compound, symmetry, case, method, result, lab value
monoclinic TlBiO2, C2/c, -, HSE, computed band gap 2.16 eV, -
hexagonal Na2HgSn, P63/mmc, -, r²SCAN, magnetic moment 0.00 μB/atom, -
tetragonal MnBr2 (manganese dibromide), I-42d, -, r2SCAN+U, "holes' least distance to the next band, among the states near their edge 0.00 eV; hole mass in the lightest direction 3.22 mₑ; hole mass in the heaviest direction 5.60 mₑ; holes' distance to the next band at their edge 0.13 eV", -
rhombohedral AgBiHgBr6, R3, -, HSE, computed band gap 3.13 eV, -
cubic NaYOsH6, F-43m, -, "r2SCAN, static, by perturbation theory", powder-averaged static d 18.45 pm/V; largest static d for like polarisations 25.21 pm/V, -
trigonal Zr2NbCN2, P3m1, -, GGA-PBEsol, formation energy -1.45 eV/atom, -
orthorhombic OsPdAs4, Fdd2, -, r2SCAN+rVV10, volume 17.9 Å³/atom, -
NaCdAs, Pnma, -, GGA-PBE, volume 23.4 Å³/atom, volume 22.71 Å³/atom (diffraction)
rhombohedral Pb5Ti6O15(SeO3)2, R-3m, -, "HSE06, on the structure from r2SCAN, of the electrons alone, at long wavelengths", birefringence in HSE06 0.235; refractive index in HSE06 2.366, -
tetragonal CaNi2P2, I4/mmm, -, r²SCAN, width of the hyperbolic range of photon energy 0.00 eV; chroma C* 4; lightness L* 70; redness a* 4; yellowness b* -2; least plasma energy over polarisations 4.36 eV, -
SrCaNH, F-43m, -, r²SCAN, magnetic moment 0.00 μB/atom, -
tetragonal MgCd2MnTe4, I-42m, -, r2SCAN+rVV10, formation energy -0.65 eV/atom, -
fcc niobium dihydride, -, -, r²SCAN, formation energy -0.27 eV/atom, -
NaOsO3, Cmcm, -, r²SCAN, magnetic moment 0.00 μB/atom, -
orthorhombic LuSF, Pnma, -, r²SCAN, magnetic moment 0.00 μB/atom, -
orthorhombic Lu(BF4)F2, Pbca, -, r²SCAN, "electronic permittivity 2.00; lowest optical vibration at Γ 34 cm⁻¹; highest vibration at Γ, with the longitudinal shift 1174 cm⁻¹", -
tetragonal BaHoNi2O5, P4/mmm, -, derived from VASP (r2SCAN) and from harmonic phonons (PBEsol), harmonic heat capacity per volume at 298 K by PBEsol 2.84 MJ/(m³·K), -
K2AuAs, Cmcm, -, HSE, computed band gap 1.56 eV, -
KYPd2P2, P63/mmc, -, isotropic Eliashberg theory in PBEsol, superconducting temperature by isotropic Eliashberg theory 4.1 K, -
orthorhombic NaHg, Cmmm, "wavelength: 800, thickness: 10", GGA-PBEsol, least plasma energy over polarisations 5.45 eV; ratio of the second-greatest to the greatest of the three principal plasma energies 0.89; width of the clear window above the lowest plasmon 0.03 eV; reflectance at 800 nm 90 %; plasmonic quality −ε1/ε2 at 800 nm 4.07; lightness L* 79, -
cubic NbAuZn, F-43m, -, HSE, formation energy 0.10 eV/atom, -
O3-NaTiO2, -, -, r²SCAN, volume 10.6 Å³/atom, -
tetragonal GaZr2GeTe2, P-4m2, -, GGA-PBEsol, resistivity at 300 K 20.6 μΩ cm, -
tetragonal Mg2PdPt4Zn3, P4mm, -, r²SCAN, volume 14.6 Å³/atom, -
tetragonal Ra2Mg, I4/mmm, -, "isotropic Eliashberg theory in PBEsol, with spin-orbit coupling", "superconducting temperature by isotropic Eliashberg theory, with spin-orbit coupling 0.0 K", -
TlPbSeCl, P4/mmm, -, r2SCAN+rVV10, mean mass of the heavier carrier 0.33 mₑ, -
orthorhombic SrNiSi2, Cmcm, -, r²SCAN, density 4.61 g/cm³; energy above competing phases 53 meV/atom; cohesive energy 4.47 eV/atom; states at Fermi level 0.45 per eV per atom, -
tetragonal PtSe, P42/mmc, -, HSE, computed band gap 0.93 eV, -
Cs2SrCl4, I4/mmm, -, r2SCAN+rVV10, formation energy -2.47 eV/atom, -
tetragonal Cu8Zn15Te6, P-4m2, -, LDA, formation energy -0.14 eV/atom, -
trigonal Sr2N (distrontium nitride), P-3m1, -, "phonons alone in PBEsol, at 300 K", mean free path of electrons at 300 K 43.0 nm, -
rhombohedral Zr4C3Se, R-3m, -, GGA-PBEsol, formation energy -1.07 eV/atom, -